{"compound": "hexagonal GeO2", "system": "+1.5% biaxial strain in the (0001) plane", "method": "r2SCAN+D3(BJ)", "remark": "without LO-TO splitting", "highest zone-center phonon frequency [cm⁻¹]": 946, "observed": "unstrained GeO2 (P3121): highest zone-centre phonon 960 cm⁻¹ (Raman)"}